Simulation summary

When AgI (F-43m) is measured, the volume is 34.31 Å³/atom (diffraction). Calculations on AgI [F-43m] with PET-OMAD-S (machine-learned potential) yield a V/N of 33.8 Å³/atom.
In the lab, Nb (Im-3m) shows a volume of 17.98 Å³/atom (diffraction). Calculations on hexagonal close-packed Nb with PBE yield a V/N of 18.7 Å³/atom.
With GFN1-xTB (tight binding), we obtain for SnSi3 [P21/m] a V/N of 23.8 Å³/atom.
With vdW-DF-C09, we obtain for LiSbBr4 [R-3m] a V/N of 26.5 Å³/atom.
Calculations on Pb2ZrTiO6 [Pmm2] with PBE yield a V/N of 14.4 Å³/atom.
With PET-OMat-S (machine-learned potential), we obtain for GaAlO3 [R-3] (P = 4.5 GPa) a V/N of 9.2 Å³/atom.
With LDA, we obtain for Ga2SeTe2 [C2/m] a V/N of 25.8 Å³/atom.
Calculations on SmNiGa4 [Cmcm] with PBE yield a V/N of 17.7 Å³/atom.
Calculations on Ga3AlN4 [Cm] with LDA yield a V/N of 11.0 Å³/atom.
With SCAN, we obtain for K2Pb2Se5 [C2/c] a V/N of 30.3 Å³/atom.
With PET-OMAD-S (machine-learned potential), we obtain for TaW2MoN4 [P3m1] (ε_biax = -1.2% in the (0001) plane) a V/N of 11.7 Å³/atom.
As measured, VFe2Si (Fm-3m) has a volume of 11.15 Å³/atom (diffraction). With LDA, we obtain for VFe2Si [Fm-3m] a V/N of 10.5 Å³/atom.
With LDA, we obtain for SnWO5 [I4mm] (P = 3 GPa) a V/N of 18.0 Å³/atom.
Calculations on InSi2VO8 [I-4m2] with PBEsol yield a V/N of 10.2 Å³/atom.
Experimentally, RuSe2 (Pa-3) has a volume of 17.41 Å³/atom (diffraction). With SevenNet-l3i5+D3(BJ) (machine-learned potential), we obtain for RuSe2 [Pnnm] a V/N of 18.1 Å³/atom.
With rSCAN, we obtain for WC-type CrC (ε_biax = -2% in the (0001) plane) a V/N of 7.9 Å³/atom.